First-principles data

At the r²SCAN+U ΔSCF, scaled to measurement level, YAlO3 (Pnma, #62) shows an estimated lowest 4f→5d absorption energy of Ce³⁺ of 4.14 eV. According to r²SCAN+U ΔSCF, scaled to measurement, LiBaGa3N4 (P42/m) has an estimated lowest 4f→5d absorption energy of Ce³⁺ of 2.20 eV. At the r²SCAN+U ΔSCF, scaled to measurement level, Y2ThSiON4 (I4/mcm, #140) shows an estimated lowest 4f→5d absorption energy of Ce³⁺ of 1.66 eV. At the r²SCAN+U ΔSCF, scaled to measurement level, Rb4Sr2ZrNbO7N (Pc, #7) shows an estimated lowest 4f→5d absorption energy of Ce³⁺ of 2.11 eV. At the r²SCAN+U ΔSCF, scaled to measurement level, SrCa3Lu8O16 (P-4m2, #115) shows an estimated lowest 4f→5d absorption energy of Ce³⁺ of 3.53 eV. At the r²SCAN+U ΔSCF, scaled to measurement level, BaYHO2 (Imma) shows an estimated lowest 4f→5d absorption energy of Ce³⁺ of 2.03 eV. At the PBEsol ΔSCF, scaled to measurement level, benitoite-type BaSi4O9 shows an estimated lowest 4f→5d absorption energy of Ce³⁺ of 3.76 eV. According to r²SCAN+U ΔSCF, scaled to measurement, Ca2Si5N8 (Pmn21, #31) has an estimated lowest 4f→5d absorption energy of Ce³⁺ of 2.83 eV. According to PBEsol ΔSCF, scaled to measurement, orthorhombic Gd2Si2O7 (Pnma, #62) has an estimated lowest 4f→5d absorption energy of Ce³⁺ of 3.79 eV. According to r²SCAN+U ΔSCF, scaled to measurement, Gd3Mg2AlSi2O12 (I41/acd, #142) has an estimated lowest 4f→5d absorption energy of Ce³⁺ of 2.15 eV. According to r²SCAN+U ΔSCF, scaled to measurement, K2Ba5Mg3H18 (R-3m, #166) has an estimated lowest 4f→5d absorption energy of Ce³⁺ of 2.04 eV.